RPBE run on TiSiC2 (space group #156), (11-20) slab, 6.5 Å thick film finished: electron affinity = 3.25 eV
DFT-PBEsol run on Li2HfF6 (space group P-31m), (10-10) surface, 12.9 Å film finished: electron affinity = 1.19 eV
DFT-PBEsol run on wurtzite AlN, (10-10) slab, 16.2 Å thick film finished: electron affinity = 2.94 eV [observed: AlN (wurtzite, P63mc): electron affinity 1.9 eV (298 K)]
WC run on MgSiO3 (space group C2/m), (100) surface, 15.5 Å film finished: electron affinity = 3.38 eV
vdW-DF-C09 run on zinc-blende GaP, (110) slab, 5.8 Å thick film finished: electron affinity = 4.99 eV [observed: electron affinity 3.45 eV (single crystal, (110) face, cleaved surface, approximate preliminary value, photoemission)]
HSE06@PBE run on ZnSnBr6 (space group #146), nanosheet, 2 monolayers finished: electron affinity = 4.93 eV
rev-vdW-DF2 run on Hf2ZrTiN4Br4 (space group #42), nanosheet, 2 monolayers (remark: doubtful) finished: electron affinity = 5.47 eV
DFT-PBEsol run on NaInSeTe (space group #12), (100) slab, 8.0 Å thick film finished: electron affinity = 3.98 eV
DFT-r2SCAN run on SrF2, thin (111)-oriented layer, thickness t ≈ 10 Å finished: electron affinity = 0.99 eV
DFT-PBE run on Ge4Te3Se, nanosheet finished: electron affinity = 3.44 eV
PBE+D3(BJ) run on Si2CGe (space group R3m), (11-20) surface, 3.4 Å film finished: electron affinity = 4.23 eV
HSE06@PBE run on monoclinic ZrO2 (space group #14), (010) slab, 7.8 Å thick film finished: electron affinity = 1.32 eV [observed: ZrO2 (phase not stated): electron affinity 2.4 eV]
DFT-HSE06 run on PbS, sheet (remark: doubtful) finished: electron affinity = 4.63 eV
HSE06@PBE run on β-Si3N4, (0001) slab, 4.4 Å thick film finished: electron affinity = 4.15 eV [observed: Si3N4 (amorphous): electron affinity 2.1 eV]
DFT-PBEsol run on wurtzite GaN (space group #186), (10-10) slab, 8.3 Å thick film finished: electron affinity = 4.10 eV [observed: electron affinity 4.06 eV ((10-10) face, scanning tunnelling spectroscopy in vacuum)]
DFT-r2SCAN run on GeCr2SiSe6 (space group #146), nanosheet, 2 monolayers (remark: doubtful) finished: electron affinity = 4.84 eV